{"compound": "RhCo", "space_group": "Pm", "method": "PET-OMat-S (machine-learned potential)", "bulk elastic modulus [GPa]": 154}
{"compound": "auricupride (AuCu3)", "method": "PW91", "bulk elastic modulus [GPa]": 155, "experimental value": "bulk modulus = 152 GPa"}
{"compound": "C2HfSi", "space_group": "P6_3mc, hexagonal", "method": "PET-MAD-S 1.6 (machine-learned potential)", "bulk elastic modulus [GPa]": 161}
{"compound": "Cu2Ir2MoW3", "space_group": "Pm, monoclinic", "method": "SevenNet-l3i5 (machine-learned potential)", "bulk elastic modulus [GPa]": 269}
{"compound": "Al2SSe", "space_group": "P-6m2, hexagonal", "method": "PBE+D3(BJ)", "bulk elastic modulus [GPa]": 33}
{"compound": "InNi2PTi2", "space_group": "R3m, rhombohedral", "method": "DFT-r2SCAN", "bulk elastic modulus [GPa]": 147}
{"compound": "In4GaAlP6", "space_group": "P3m1", "method": "DFT-PBEsol", "bulk elastic modulus [GPa]": 72}
{"compound": "B2O6PbV", "space_group": "R-3, rhombohedral", "method": "MACE-MPA-0 (machine-learned potential)", "bulk elastic modulus [GPa]": 97}
{"compound": "CdZnPt2F12", "space_group": "P-1", "method": "SevenNet-0+D3(BJ) (machine-learned potential)", "bulk elastic modulus [GPa]": 36}
{"compound": "double perovskite Ba2GdO6Sb", "method": "DFT-PBE", "bulk elastic modulus [GPa]": 127}
{"compound": "rutile HfO2", "space_group": "P42/mnm", "method": "PET-MAD-S 1.6 (machine-learned potential)", "bulk elastic modulus [GPa]": 223, "experimental value": "HfO2 (PbCl2 type, Pnma): bulk modulus = 340 GPa"}
{"compound": "MgAl4HfN6", "space_group": "Cm", "method": "PET-OMAD-S (machine-learned potential)", "bulk elastic modulus [GPa]": 172}
{"compound": "CdLi", "space_group": "Fd-3m, cubic", "system": "cell parameters taken from LiAl", "method": "DFT-PBEsol", "bulk elastic modulus [GPa]": 76}
{"compound": "MgSe3Zn2", "space_group": "P3m1, trigonal", "method": "DFT-PBEsol", "bulk elastic modulus [GPa]": 58}
{"compound": "BiIn", "space_group": "Pmmn, orthorhombic", "method": "DFT-r2SCAN", "bulk elastic modulus [GPa]": 47}
{"compound": "Al2NP", "space_group": "R3m, rhombohedral", "method": "PBE+D3(BJ)", "bulk elastic modulus [GPa]": 118}
{"compound": "SrPbZr2O6", "space_group": "Pmm2", "method": "MACE-MPA-0 (machine-learned potential)", "bulk elastic modulus [GPa]": 127}
{"compound": "MoSi6W2", "space_group": "C2/m, monoclinic", "method": "MACE-MPA-0 (machine-learned potential)", "bulk elastic modulus [GPa]": 289}
{"compound": "Ge8Pd5Pt3", "space_group": "Pm, monoclinic", "method": "MACE-MPA-0 (machine-learned potential)", "bulk elastic modulus [GPa]": 123}
{"compound": "zinc-blende AlP", "space_group": "F-43m", "method": "DFT-PBE", "bulk elastic modulus [GPa]": 82, "experimental value": "bulk modulus = 95 GPa"}
{"compound": "Ge2TiZr", "space_group": "Pmma, orthorhombic", "method": "MACE-MPA-0 (machine-learned potential)", "remark": "doubtful", "bulk elastic modulus [GPa]": 132}
{"compound": "CaCdS3Zn", "space_group": "P3m1, trigonal", "method": "MACE-MPA-0 (machine-learned potential)", "bulk elastic modulus [GPa]": 45}
{"compound": "GePb2Sn2", "space_group": "Imm2, orthorhombic", "method": "DFT-PBEsol", "bulk elastic modulus [GPa]": 38}
{"compound": "Cl4MgZn", "space_group": "C2/m, monoclinic", "method": "PBE+D3(BJ)", "bulk elastic modulus [GPa]": 23}
{"compound": "HfMoN3Ti", "space_group": "P3m1, trigonal", "method": "PET-OMat-S (machine-learned potential)", "bulk elastic modulus [GPa]": 252}
{"compound": "TiSiO4", "space_group": "Cmmm", "method": "rigid-ion Morse (force field)", "bulk elastic modulus [GPa]": 268}
{"compound": "N2ScY", "space_group": "P4/mmm, tetragonal", "method": "DFT-PBEsol", "bulk elastic modulus [GPa]": 186}
{"compound": "CoAuTl3", "space_group": "P3m1", "method": "MACE-MPA-0 (machine-learned potential)", "bulk elastic modulus [GPa]": 42}
{"compound": "alpha-Cr", "method": "DFT-PBEsol", "bulk elastic modulus [GPa]": 282, "experimental value": "bulk modulus = 160 GPa (298 K)"}
{"compound": "Au", "space_group": "Im-3m, cubic", "method": "vdW-DF-cx", "bulk elastic modulus [GPa]": 162, "experimental value": "Au (Fm-3m): bulk modulus = 167 GPa"}
{"compound": "HLi", "space_group": "P6_3/mmc, hexagonal", "method": "PET-OMAD-S (machine-learned potential)", "bulk elastic modulus [GPa]": 29, "experimental value": "HLi (NaCl, Fm-3m): bulk modulus = 36 GPa"}
{"compound": "Cu2InGaO4", "space_group": "P-3m1", "method": "DFT-PBE", "bulk elastic modulus [GPa]": 130}